Task: estimate the r²SCAN result for Pt2PdNiSi4 in Pm (at 16 GPa).
Answer: density of states within about 0.2 eV of the Fermi level 0.236 states/eV per atom

Q: What does WC give for HfTiB4 in P6/mmm, No. 191?
A: The density of states within about 0.2 eV of the Fermi level is 0.124 states/eV per atom.

Task: estimate the LAK result for Ta3NbC4 in C2/m.
Answer: density of states within about 0.2 eV of the Fermi level 0.317 states/eV per atom

Q: What does r²SCAN give for Ti3Co3GeSi2 in P-62m, No. 189?
A: The density of states within about 0.2 eV of the Fermi level is 0.708 states/eV per atom.

Task: estimate the LDA result for Sn3CGe2 in P3m1, No. 156 (remark: doubtful).
Answer: density of states within about 0.2 eV of the Fermi level 0.134 states/eV per atom

Task: estimate the SCAN result for neodymium hexaboride in Pm-3m, No. 221 (at 2.5 GPa).
Answer: density of states within about 0.2 eV of the Fermi level 0.392 states/eV per atom, spin polarisation near the Fermi level 79.53 % and largest spin moment on one atom 2.863 μB
When NdB6 (Pm-3m) at ambient pressure is measured, the ordered moment is 1.74 μB (for Nd, roughly).

Q: What does PBE give for TiNbO4 in Cmmm, No. 65 (+2% uniaxial strain along [001])?
A: The density of states within about 0.2 eV of the Fermi level is 0.653 states/eV per atom, the energy relative to the unstrained cell is 3.605 meV/atom and the uniaxial stress, positive in tension is 5.106 GPa.

Task: estimate the PBE result for LaY in P-6m2, No. 187 (+2.4% biaxial strain in the (0001) plane).
Answer: density of states within about 0.2 eV of the Fermi level 1.883 states/eV per atom, mean Fermi velocity 2.710 10⁵ m/s and mean in-plane stress, positive in tension 1.507 GPa

Task: estimate the PBE result for CaLaPd4Ge4 in C2/m, No. 12 (+3% uniaxial strain along [010], other dimensions held).
Answer: density of states within about 0.2 eV of the Fermi level 0.521 states/eV per atom

Q: What does rVV10 give for LuSnPBr in R3m, No. 160?
A: The density of states within about 0.2 eV of the Fermi level is 0.602 states/eV per atom and the mean Fermi velocity is 2.389 10⁵ m/s.

Q: What does PBEsol give for Ti4CrN5 in Immm, No. 71?
A: The density of states within about 0.2 eV of the Fermi level is 0.420 states/eV per atom, the spin polarisation near the Fermi level is -2.11 % and the largest spin moment on one atom is 2.066 μB.

Task: estimate the PBE+D3(BJ) result for NbReS2Se2 in P3m1.
Answer: density of states within about 0.2 eV of the Fermi level 0.789 states/eV per atom

Task: estimate the PBEsol+SOC result for NaCl-type ZrSe.
Answer: density of states within about 0.2 eV of the Fermi level 0.768 states/eV per atom and mean Fermi velocity 6.767 10⁵ m/s

Task: estimate the LDA result for Sc3LaB in Pm-3m, No. 221.
Answer: density of states within about 0.2 eV of the Fermi level 1.401 states/eV per atom

Q: What does revPBE give for PdAu in R-3m, No. 166 (+1.2% biaxial strain in the (10-10) plane)?
A: The density of states within about 0.2 eV of the Fermi level is 0.627 states/eV per atom and the mean Fermi velocity is 5.209 10⁵ m/s.

Task: estimate the AM05 result for A15 V3Ge in Pm-3n, No. 223 (+3% uniaxial strain along [111]).
Answer: density of states within about 0.2 eV of the Fermi level 1.456 states/eV per atom

Q: What does PBE give for hexagonal close-packed zirconium (-3% biaxial strain in the (10-10) plane)?
A: The density of states within about 0.2 eV of the Fermi level is 1.102 states/eV per atom, the energy relative to the unstrained cell is 20.32 meV/atom and the mean in-plane stress, positive in tension is -4.416 GPa.

Task: estimate the PBEsol result for hexagonal close-packed lutecium.
Answer: density of states within about 0.2 eV of the Fermi level 1.626 states/eV per atom

Q: What does PBE give for Pb2HfRuO6 in P4/mmm, No. 123 (at 6 GPa)?
A: The density of states within about 0.2 eV of the Fermi level is 0.322 states/eV per atom, the spin polarisation near the Fermi level is -14.95 % and the largest spin moment on one atom is 0.852 μB.

Task: estimate the r²SCAN result for HgAgBr2 in R3m, No. 160.
Answer: density of states within about 0.2 eV of the Fermi level 0.657 states/eV per atom and mean Fermi velocity 2.362 10⁵ m/s

Task: estimate the PBE+D3(BJ) result for Li4HgGeO4 in C2/m (at 12 GPa) (remark: doubtful).
Answer: density of states within about 0.2 eV of the Fermi level 0.129 states/eV per atom

Task: estimate the r²SCAN result for TaW in Cmmm, No. 65.
Answer: density of states within about 0.2 eV of the Fermi level 0.723 states/eV per atom and mean Fermi velocity 6.572 10⁵ m/s

Q: What does vdW-DF2 give for Ba2CoMoO6 in Fm-3m, No. 225 (at 10 GPa)?
A: The density of states within about 0.2 eV of the Fermi level is 0.460 states/eV per atom, the spin polarisation near the Fermi level is -99.70 % and the largest spin moment on one atom is 2.579 μB.
When Ba2CoMoO6 (Fm-3m) at ambient pressure is measured, the ordered moment is 2 μB (for Co, 4 K, neutron diffraction).

Q: What does PBE give for Ni3Cu5 in Cm, No. 8 (+0.75% biaxial strain in the (001) plane) (remark: doubtful)?
A: The density of states within about 0.2 eV of the Fermi level is 0.770 states/eV per atom.

Task: estimate the PBE result for Mn2Ni4InSb in R-3m, No. 166 (+1% biaxial strain in the (0001) plane).
Answer: density of states within about 0.2 eV of the Fermi level 0.643 states/eV per atom, spin polarisation near the Fermi level -27.43 %, largest spin moment on one atom 3.628 μB, energy relative to the unstrained cell 2.122 meV/atom and mean in-plane stress, positive in tension 2.578 GPa

Task: estimate the LDA result for MnAu in Pm-3m, No. 221 (remark: not the ground state).
Answer: density of states within about 0.2 eV of the Fermi level 0.723 states/eV per atom, mean Fermi velocity 5.426 10⁵ m/s, spin polarisation near the Fermi level -55.00 % and largest spin moment on one atom 3.794 μB
Experimentally, MnAu (distorted CsCl type, P4/mmm) has an ordered moment of 3.5 μB (for Mn).

Task: estimate the PBEsol result for cubic SrMoO3 in Pm-3m (on the lattice of BaMoO3).
Answer: density of states within about 0.2 eV of the Fermi level 0.374 states/eV per atom, shear modulus (Hill average) 74.83 GPa, Young's modulus (Hill average) 195.2 GPa, elastic constant C11 296.8 GPa, elastic constant C12 100.6 GPa and elastic constant C44 62.36 GPa
Experiment gives unstrained SrMoO3 (cubic perovskite, Pm-3m) a shear modulus of 70 GPa.

Q: What does PBEsol give for lithium monosilicide in Immm, No. 71?
A: The density of states within about 0.2 eV of the Fermi level is 0.187 states/eV per atom and the mean Fermi velocity is 6.672 10⁵ m/s.

Q: What does SCAN give for B2 LuAu in Pm-3m, No. 221?
A: The density of states within about 0.2 eV of the Fermi level is 0.446 states/eV per atom and the mean Fermi velocity is 8.061 10⁵ m/s.

Task: estimate the r²SCAN result for Ru2CoNiPt4 in R-3m.
Answer: density of states within about 0.2 eV of the Fermi level 1.100 states/eV per atom, spin polarisation near the Fermi level -17.97 % and largest spin moment on one atom 2.037 μB

Task: estimate the PBEsol result for GeTaCSn in P3m1, No. 156.
Answer: density of states within about 0.2 eV of the Fermi level 0.501 states/eV per atom and mean Fermi velocity 4.440 10⁵ m/s

Q: What does rev-vdW-DF2 give for BiAlSb2Te6 in R3m, No. 160 (+2.4% biaxial strain in the (0001) plane)?
A: The density of states within about 0.2 eV of the Fermi level is 0.043 states/eV per atom, the energy relative to the unstrained cell is 6.985 meV/atom and the mean in-plane stress, positive in tension is 1.423 GPa.